r²SCAN+rVV10 predicts that LiScC2N4 in P2/m, No. 10 has a crystallographic density D_x of 2.46 g/cm^3, a decomposition energy ΔE_d (compound minus competing phases) of -9 meV per atom and a cohesive energy per atom of 5.92 eV per atom. r²SCAN+rVV10 gives lanthanum diantimonide in Cmce, No. 64 an atomic volume of 30.7 Å³ per atom. r²SCAN+rVV10 gives UO2F2 in R-3m a formation energy of -3.47 eV per atom. Measurements on UO2F2 (R-3m) find a formation enthalpy of -399 kcal/mol (298 K). r2SCAN meta-GGA predicts that Ba3V2O8 in R-3m has a crystallographic density D_x of 5.16 g/cm^3, a decomposition energy ΔE_d (compound minus competing phases) of -141 meV per atom and a cohesive energy per atom of 6.08 eV per atom. As measured, it has a density of 5.14 g/cm³. r2SCAN meta-GGA gives Al3ZnCu5 in P-62m, No. 189 a crystallographic density D_x of 6.71 g/cm^3, a decomposition energy ΔE_d (compound minus competing phases) of 53 meV per atom, a cohesive energy per atom of 3.69 eV per atom and a DOS at E_F of 0.25 per eV per atom. HSE06 hybrid DFT gives sulvanite VCu3S4 a theoretical VBM–CBM gap of 2.04 eV. Measurements on VCu3S4 (P-43m) find a band gap of 1.3 eV (infrared absorption edge). r²SCAN+rVV10, from the optical spectrum gives Th2SbTe in Fm-3m, No. 225 an ω_p,intra of 4.20 eV. r2SCAN meta-GGA gives Ti3Se4 in P63/m a largest atom-resolved magnetic moment of 0.59 μB, a volume magnetization μ_0M of 0.00 T, an abs(P(E_F)) of 9 % and an energy by which FM order is favored over the best competing order of -4 meV per magnetic atom. PBEsol, from the optical spectrum gives Mg7CaB2 in P3m1, No. 156 (wavelength: 564, thickness: 10) an ω_p,intra of 5.02 eV. r2SCAN meta-GGA gives Bi4Rh6Sr in P-6m2, No. 187 an atomic volume of 20.0 Å³ per atom. r2SCAN meta-GGA gives NaSbO3 in Fd-3m a B_0 of 128 GPa. r²SCAN+rVV10 gives Pd2TeCl2 in Ibam, No. 72 a crystallographic density D_x of 5.46 g/cm^3, a decomposition energy ΔE_d (compound minus competing phases) of 40 meV per atom and a cohesive energy per atom of 3.36 eV per atom. r2SCAN meta-GGA predicts that CaCu5-type YCu5 in P6/mmm has a maximum phonon frequency ω_max at the Gamma point (no NAC) of 269 cm-1, a lowest optical phonon frequency of 50 cm-1 and a frequency of Y vibrating in phase with its periodic images of 117 cm-1. HSE06+D3 gives Na2Cd(CO3)2 in R-3 a theoretical VBM–CBM gap of 5.11 eV. r2SCAN meta-GGA predicts that BaBr2Cl4 in I422, No. 97 has a net magnetization of 0.00 μB per atom. r2SCAN meta-GGA gives As4Te3S3 in Pc a high-frequency relative permittivity of 10.83. r2SCAN meta-GGA gives TcLaSi in P4/nmm, No. 129 a net magnetization of 0.00 μB per atom. r2SCAN meta-GGA gives CaGeN2 in I-42d, No. 122 an average energy of the polar LO modes of 64 meV. r2SCAN meta-GGA gives sodium lutetium fluoride in I4/mcm, No. 140 a formation energy of -3.94 eV per atom. r2SCAN meta-GGA gives Be2OsHf in P4/mmm, No. 123 an atomic volume of 12.8 Å³ per atom. HSE06 hybrid DFT gives β-hafnium nitride bromide a theoretical VBM–CBM gap of 2.79 eV. the Bethe-Salpeter equation (on r²SCAN's bands, from G0W0's gap) gives K2Sb2B2O7 in P-3m1 (gap: G0W0) a theoretical first bright exciton energy (based on the G0W0 gap) of 4.42 eV. r2SCAN meta-GGA gives TiZnMgO4 in Imma, No. 74 an atomic volume of 10.6 Å³ per atom. G0W0 with spin-orbit coupling gives Li4GeO4 in Cmcm a theoretical VBM–CBM gap of 7.69 eV.